First-principles data

When LiOsPt [P3m1, trigonal] is calculated with r²SCAN, the shear modulus of elasticity is 83 GPa and the Young's modulus is 215 GPa. When Cs₃CuGeTe₄ [P2₁2₁2₁, orthorhombic] is calculated with r²SCAN, the ΔH_f is -0.8 eV atom⁻¹. When BeGa₂O₄ [I-42d, tetragonal] is calculated with a learned potential, Reuss's bound at 300 K, on a structure that the potential relaxed and DFT didn't, the K_R (300 K, MLIP) is 150.1 GPa. When LaTaO4 [P2/c] is calculated with r²SCAN, the percentage of the positive CTE contribution offset by negative-Grüneisen modes at 300 K (r2SCAN) is 0.00 %, the r2SCAN full-QHA average linear CTE at 300 K is 7.7 ×10⁻⁶ K⁻¹, the maximum coefficient of linear thermal expansion in any direction at 300 K (r2SCAN) is 12.3 ×10⁻⁶ K⁻¹, the r²SCAN coefficient of thermal expansion along the direction of lowest expansion at 300 K is -0.4 ×10⁻⁶ K⁻¹ and the r2SCAN linear CTE along the least expanding axis at 300 K is -0.4 ×10⁻⁶ K⁻¹. In experiments on LaTaO4 (layered perovskite), the linear thermal expansion coefficient is 5.33 10⁻⁶/K (dilatometry). We ran r²SCAN on ZnGaAl [P3m1, trigonal] and found that its V/N is 16 Å³/atom. When Li₂BiSbS₄ [P2/m, monoclinic] is calculated with r2SCAN+rVV10, the net magnetic moment μ is 0.0 μB per atom. We ran r²SCAN on CrB-type TaB and found that its K_0 is 301 GPa. When it is measured, the bulk modulus is 302 GPa (compression measurement). When Cu₄O₃ [I4₁/amd, tetragonal] (temperature: 300) is calculated with Boltzmann equation in r2SCAN+U (remark: without scattering by spins), the isotropically averaged lattice contribution to the thermal conductivity at 300 K (DFT+U, r2SCAN functional) is 13.7 W m⁻¹ K⁻¹, the smallest principal value of the lattice thermal conductivity tensor at 300 K from the Boltzmann transport equation with r²SCAN+U is 9.88 W m⁻¹ K⁻¹ and the κ_L,max/κ_L,min at 300 K from the r²SCAN+U phonon BTE is 1.59. When Lu₅Zr₃Co₁₆ [P-4m2, tetragonal] is calculated with r²SCAN, the net magnetic moment μ is 0.7 μB per atom. When Ba₄ZnGa₁₂Ge₄P₆ [I-43m, cubic] is calculated with r²SCAN, the V/N is 22 Å³/atom. We ran r²SCAN on TiGa₃ [I4/mmm, tetragonal] and found that its √⟨v_F²⟩ is 6.37 10⁵ m/s, its plasma frequency along the a axis is 4.74 eV, its Drude plasma frequency for E ∥ b is 4.74 eV and its plasma frequency for light polarized along c is 3.14 eV. When TiCu₂ [P6/mmm, hexagonal] is calculated with optB86b-vdW, the ΔH_f is -0.1 eV atom⁻¹.